Calculated properties

r2SCAN meta-GGA gives the (11-20) surface of Pb5S3Se2 in R-3m (4.2 Å film) a calculated VBM–CBM gap of 1.94 eV.
DFT-LDA predicts that the (100) surface of SnSi2CGe2 in Imm2 (3.8 Å film) has an ionization energy of 5.15 eV.
DFT (PBE) predicts that CGeSi4 in Imm2, orthorhombic (remark: doubtful: it includes the strain energy of another functional's geometry) has a ΔHf of 0.29 eV/atom.
DFT (PBE) predicts that CaGa2GeTe in P6_3mc, hexagonal has a ΔHf of -0.46 eV/atom.
DFT (PBEsol) gives a (110)-oriented surface of TiWSi4 in F222, orthorhombic (8.1 Å film) a D(E) averaged from about 0.2 eV below to about 0.2 eV above EF of 0.509 states/eV per atom.
SevenNet-0 (machine-learned potential) predicts that Y2TiNiO6 in P2_1/c, monoclinic has a G_VRH of 67.54 GPa, a VRH Young's modulus of 176.7 GPa, a highest zone-center phonon frequency of the computed cell of 639.2 cm-1, a mixing enthalpy with respect to Pnma YTiO3 and Pnma YNiO3 of -263.6 meV atom⁻¹, a Poisson's ratio from the Hill-averaged bulk and shear moduli of 0.308 and a vL (polycrystal) of 6.652 km/s.
HSE06@PBE predicts that a (001)-oriented surface of B1 MgSe (8.2 Å film) has an ionization energy of 5.92 eV.
r2SCAN meta-GGA gives the (110) surface of TiMoGe2Si2 in F222 (4.2 Å film) a D(E) averaged from about 0.2 eV below to about 0.2 eV above EF of 0.498 states/eV per atom.
DFT (PBE) gives a (100) film of InBi (about 10 Å thick, with As for the outermost Bi) a ⟨dNN⟩ of 2.856 Å, a z_max − z_min of the atomic positions of 7.048 Å and a separation between a replacement atom and the closest atom in the rest of the thin film of 2.754 Å.
PET-OMat-S (machine-learned potential) predicts that a (10-10)-oriented surface of BaTaS3 in P6_3/mmc, hexagonal (12.0 Å film) has a γ_surf of 0.16 J m⁻².
r2SCAN meta-GGA predicts that a freestanding sheet of Janus PtSSe (4 layers) (remark: doubtful) has a D(E) averaged from about 0.2 eV below to about 0.2 eV above EF of 0.134 states/eV per atom.
DFT (PBE) predicts that LaNiBN in P4/nmm has a ΔHf of -0.96 eV/atom.
DFT (PBEsol) predicts that InGa3N4 in P3m1, trigonal has a calculated largest energy gap near the Fermi level of 0.537 eV and a calculated energy gap between occupied and unoccupied states of 0.537 eV. Measurements on InGa3N4 (alloy, P63mc) find a band gap of 2.55 eV (film, 105 nm, 295 K, optical transmission).
DFT (PBE) predicts that a fluorine-for-oxygen substitution (FO) (site 1 of 2) in SrCa2Cu3O6 in P2/m, monoclinic (1 in 12) has a D(E) averaged from about 0.4 eV below to about 0.4 eV above EF of 0.187 states/eV per atom.
HSE06@PBE predicts that a (110)-oriented slab of Cs2PtBr6 (about 8 Å thick (on the ordered crystal's own axes), with F for the outermost Br) has a calculated smallest valence-to-conduction band gap at the same k-point of 2.935 eV.
r2SCAN meta-GGA gives an indium-for-germanium substitution (InGe) (site 2 of 3) in Ge3Si3N8 in Pm, monoclinic (1 in 6) (remark: doubtful: the moment doesn't fit the electron count, so bands are partly filled on this k-mesh) a M_tot per cell of 0.800 Bohr magnetons and a largest single-site spin moment (m_max) of 0.300 Bohr magnetons.
DFT (PBE) predicts that rock-salt BaO has an average volume per atom of 22.1 Å3/atom.
PET-OMat-S (machine-learned potential) predicts that IrCo2Al in Immm, orthorhombic has a lowest Γ-point phonon frequency excluding acoustic modes (imaginary reported as negative) of 46.14 cm-1.
DFT (PBEsol) predicts that a (001)-oriented surface of rock-salt HfN (6.7 Å film) has a ⟨dNN⟩ of 2.185 Å, a vertical distance between the film's topmost and bottommost nuclei of 4.665 Å and a shortest interatomic distance of 2.119 Å.
HSE06@PBE gives a freestanding sheet of In2SSe (remark: doubtful) an EA of 4.52 eV.
revPBE predicts that a (110)-oriented slab of PdZnAl (about 8 Å thick, with Hg for the outermost Zn) has a D(E) averaged from about 0.2 eV below to about 0.2 eV above EF of 0.451 states/eV per atom.
vdW-DF predicts that Te substituting for As in β-BaZn2As2 in I4/mmm (1 in 10) (remark: doubtful: it includes the strain energy of another functional's geometry) has a substitutional energy of 0.48 eV.
DFT (PBE) gives a (001)-oriented surface of α-cristobalite GeO2 in P4_12_12, tetragonal (7.2 Å film) an EA of 5.77 eV.
DFT (PBE) predicts that a lead-for-magnesium substitution (PbMg) (next to 6 Cd and 6 Mg) in Mg2Cd in Cmcm, orthorhombic (1 in 24) has a lattice parameter along the a axis of 3.257 Å, a b lattice parameter of 16.12 Å, a lattice constant c of 5.075 Å, a doped-site bond distance d_avg, averaged over the 12 nearest neighbours of 3.237 Å and a volume change per atom of 1.754 %.
r2SCAN meta-GGA predicts that a boron-for-aluminum substitution (BAl) in ScAl2N3 in Immm, orthorhombic (1 in 10) (remark: doubtful: the result may have an error that comes from the set-up or the analysis) has a doped-site bond distance d_avg, averaged over the 6 nearest neighbours of 1.968 Å.
DFT (PBEsol) predicts that a (10-10)-oriented surface of Sr2MgH6 in P-3m1, trigonal (18.7 Å film) has a vertical distance between the film's topmost and bottommost nuclei of 17.46 Å and a shortest interatomic distance of 1.890 Å.
DFT-LDA gives a (110)-oriented surface of Pb2SSe in P4/mmm, tetragonal (9.0 Å film) an EA of 3.98 eV.
HSE06 hybrid DFT gives a tellurium-for-iodine substitution (TeI) in a sheet of MgBrI (1 in 12) an EA of 5.44 eV.
PBE+D3(BJ) predicts that a (111)-oriented slab of LuGa3 (about 10 Å thick, with Tl for the outermost Ga) has an electron work function of 3.98 eV.
WC gives RuNiPtAl3 in C2/m, monoclinic a D(E) averaged from about 0.4 eV below to about 0.4 eV above EF of 0.385 states/eV per atom.
DFT (PBE) gives the (11-20) surface of WMoC in R3m (7.5 Å film) an electron work function of 4.13 eV.
PBE+D3(BJ) predicts that a freestanding sheet of Sc2Sb2SeTe5 in Cm, monoclinic (1 layer) (remark: doubtful) has an ionization energy of 4.94 eV.